Ti5Sn3O in P63/mcm, neutral Sn antisite on the Ti site (8-fold site), 36-atom cell, from the pure elements / DFT (LDA) (remark: doubtful: it includes the strain energy of another functional's geometry) / energy of formation 2.10 eV
Sr2HfBiO6 in P21/c / WC (remark: doubtful: it includes the strain energy of another functional's geometry) / formation enthalpy -2.69 eV per atom
Zr5Ga3, (101)-oriented slab, about 7 Å thick, with In for the outermost Ga / N12 / DOS near E_F (about ±0.2 eV) 1.226 states/eV per atom
Ti2RuNiSb2 in I-42d / DFT-PBEsol / theoretical energy gap 0.38 eV
IrRh2In3, (010)-oriented slab, about 13 Å thick ({110} on the underlying cubic axes) / SG4 / work function 4.58 eV
MnPt7 in I4/mmm, substitutional Fe impurity at the Mn site, 1 in 4 / DFT-PBEsol (remark: doubtful) / total spin magnetic moment of the cell 0.217 μ_B
InAl2Sb3 in Pm, neutral Sb antisite on the In site (site 2 of 2), 48-atom cell / DFT-HSE06 (remark: doubtful) / theoretical widest DOS gap near the Fermi level E_F 0.568 eV
Ag2HgGeSe4(100) surface in I-42m, 14.7 Å film / DFT-r2SCAN / mean NN distance 2.455 angstrom / film thickness measured between the outermost atomic centers 14.94 angstrom / shortest interatomic contact 2.307 angstrom
PdTe5(100) surface in P2/m, 20.3 Å film / r2SCAN-L / DOS near E_F (about ±0.2 eV) 0.502 states/eV per atom
Ge2TiSiO8 in Pmmm / DFT-HSE06 / energy of mixing ΔE_mix (reference states: GeSiO4 and GeTiO4, both in space group Pmmm) 14.37 meV per atom
TaPd2 in I4/mmm / DFT-HSE06 / theoretical energy gap 0.00 eV
Ba5Bi2O2(010) surface in C2/m, 5.5 Å film / N12 / electron affinity (EA) 1.74 eV
lithium bromide (LiBr), (11-20)-oriented slab, about 8 Å thick, with I for the outermost Br / DFT-HSE06 / theoretical energy gap 5.68 eV
NpSi(001) surface in Cmcm, 6.8 Å film / DFT-r2SCAN / work function 4.03 eV
Ti2TaRuAl4 in Pmm2, substitutional vanadium impurity at the Ta site, 1 in 4 / r2SCAN+SOC / DOS near E_F (about ±0.4 eV) 0.640 states/eV per atom
ScFe3 in R-3m / DFT-HSE06 / DOS near E_F (about ±0.4 eV) 0.489 states/eV per atom / near-E_F spin polarization -33.43 % / largest local spin magnetic moment μ_spin 3.148 μ_B
Sc6Au5Ga in C2/m / HSE12 / DOS near E_F (about ±0.4 eV) 0.436 states/eV per atom
ScZrRuFe in F-43m, (110) surface, 11.1 Å film / HSE03 / theoretical energy gap 0.00 eV
Cs2SrPb2Se4(100) surface in C2/m, 8.3 Å film / r2SCAN+rVV10 / electron affinity (EA) 2.73 eV
MgHf3N in Cmcm, (110) surface, 12.5 Å film / DFT-HSE06 / DOS near E_F (about ±0.2 eV) 0.541 states/eV per atom
FeAs4 in C2/m, substitutional Se impurity at the As site (next to 3 As and 1 Fe), 1 in 24 / SCAN+rVV10 / theoretical HOMO-LUMO gap 0.000 eV
Al7P2As5 in Imm2, neutral vacancy on the P sublattice, 28-atom cell, from the pure elements / DFT-HSE06 / energy of formation 4.53 eV
strontium metatantalate (SrTa2O6) in P-31m / DFT-HSE06 / V/N 14.5 Å³/atom; vs experiment: SrTa2O6 (Pnma): volume = 13.12 Å³/atom (diffraction)
CsCo2S2 in I4/mmm, (101) surface, 3.6 Å film / BLYP (remark: doubtful: it includes the strain energy of another functional's geometry) / surface energy σ 0.35 J m⁻²
AgBiF5 in C2/c, substitutional Au impurity at the Ag site, 1 in 4 / WC / DOS near E_F (about ±0.4 eV) 0.216 states/eV per atom
Cs2TlVSe4(100) surface in I-42m, 8.4 Å film / DFT-PBEsol / ionisation energy 5.30 eV
Sr5Sn2 in C2/c, (001) surface, 8.4 Å film / vdW-DF-C09 / electron affinity (EA) 1.96 eV
Rh2PtIn in P4/mmm, substitutional Zn impurity at the In site, 1 in 8 / DFT-r2SCAN / DOS near E_F (about ±0.4 eV) 0.829 states/eV per atom
Ca2Ru2BC in P4mm / DFT-HSE06 / theoretical energy gap 0.00 eV
VWPd4(110) surface in P4/mmm, 3.9 Å film / DFT-HSE06 / theoretical energy gap 0.00 eV
Ta4Nb5 in I4/mmm / DFT-r2SCAN / length of lattice vector a 9.916 angstrom / c 3.300 angstrom / density 12.16 g/cm³ / mean NN distance 2.850 angstrom / shortest interatomic contact 2.849 angstrom
ordered SnS1.6Se0.4 in C2/m, 2D form, 2 layers / rVV10 / electron affinity (EA) 5.54 eV